HfAl (P-6m2, #187) by DFT (PBE) → lowest optical phonon at the zone centre (negative if imaginary) 149.8 cm⁻¹
Ni$_{3}$Fe (P-6m2, #187) by DFT (PBE) → lattice constant a 2.499 Å, lattice constant c 8.187 Å, density 8.696 g/cm³, mean distance to the nearest neighbour 2.498 Å
Ba$_{2}$ZrTiO$_{6}$ (Amm2, #38) by DFT (PBEsol) → density 6.120 g/cm³, mean distance to the nearest neighbour 2.125 Å, lattice constant a 8.083 Å, lattice constant b 5.834 Å, lattice constant c 5.866 Å, mean distance from the Zr site to its 6 nearest neighbours 2.081 Å
molybdenum sulfoselenide (MoSeS) (C2/m, #12), (100) in-plane biaxial strain of +1% by DFT-LDA → volume 18.7 Å³ per atom
Cu$_{2}$AlGaO$_{4}$ (Imm2, #44), (001)-plane biaxial strain: +1%, cell clamped out of plane by DFT-LDA → theoretical band gap 1.25 eV [expt.: unstrained CuAl0.5Ga0.5O2 (alloy, R-3m): band gap = 2.84 eV (optical absorption)]
LiPd2As (Fm-3m) by r2SCAN meta-GGA → lowest optical phonon at the zone centre (negative if imaginary) 95.65 cm⁻¹
B1 lead monotelluride by DFT (PBE) → volume 35.3 Å³ per atom [expt.: volume = 33.36 Å³/atom (120 K, diffraction)]
Cs$_{2}$LiSbBr$_{6}$ (Amm2, #38), [001]–[100] shear strain: +0.75% by DFT (PBE) → mean distance to the nearest neighbour 2.924 Å, shortest distance from Li to its first shell of neighbours 2.788 Å, longest distance from Li to its first shell of neighbours 3.222 Å
Sn$_{2}$S$_{2}$SeTe (P3m1, #156), (0001) in-plane biaxial strain of -0.75% by r²SCAN+D3(BJ) → density of states within about 0.2 eV of the Fermi level 0.218 states/eV per atom
titanium monosilicide (TiSi) (P4/nmm, #129) by WC (remark: doubtful) → mean Fermi velocity 2.629 10⁵ m/s
BaCd$_{2}$P$_{2}$ (P-3m1, #164), (11-20)-plane biaxial strain: +1%, cell clamped out of plane by r2SCAN meta-GGA (remark: doubtful) → mean electron effective mass 0.15 electron masses
caesium silver antimony iodide (Cs$_{2}$AgSbI$_{6}$) (P4/mmm, #123), [110] axis strained uniaxially by -1.5% by DFT (PBE) → lattice constant a 6.034 Å, lattice constant c 12.47 Å, density 4.599 g/cm³, mean distance to the nearest neighbour 3.220 Å, shortest distance from Cs to its first shell of neighbours 4.025 Å, longest distance from Cs to its first shell of neighbours 4.351 Å
LaY (P-6m2, #187), at p = 4 GPa by DFT-LDA (remark: without LO-TO splitting) → highest zone-center phonon frequency 124 cm⁻¹
rutile GeO2 (P42/mnm) by DFT (PBE) → lattice constant a 4.480 Å, lattice constant c 2.905 Å, density 5.959 g/cm³, mean distance to the nearest neighbour 1.898 Å [expt.: a = 4.397, c = 2.862 Å (rutile type), density = 6.2777 g/cm³ (rutile, 298 K, X-ray density)]
Zr2NbN3 (P-3m1), +1.2% biaxial strain in the (11-20) plane by PET-OMAD-S (machine-learned potential) → volume 11.5 Å³ per atom
ordered Cd$_{0.5}$Zn$_{0.5}$Te (P3m1, #156), [1-100] axis strained uniaxially by -0.8% by HSE06@PBE → theoretical smallest direct gap 1.544 eV